Be_Li in ordered Na0.5Li0.5C (Imm2) (1 in every 8 substituted) was studied in HSE06@PBE, where its computed largest eigenvalue gap in the neighborhood of the Fermi level equals 3.161 eV, its computed energy gap between occupied and unoccupied states equals 0.614 eV, its net spin magnetization integrated over the cell equals 0.996 Bohr magnetons and its largest local magnetic moment (spin contribution) equals 0.067 Bohr magnetons. In experiments on MnAlGe (P4/nmm), the net moment is 0.567 μB/atom (extrapolated to 0 K, by magnetisation measurements, on a single crystal). C38-type manganese aluminum germanide was studied in PBE, where its magnetic moment equals 0.67 μ_B/atom.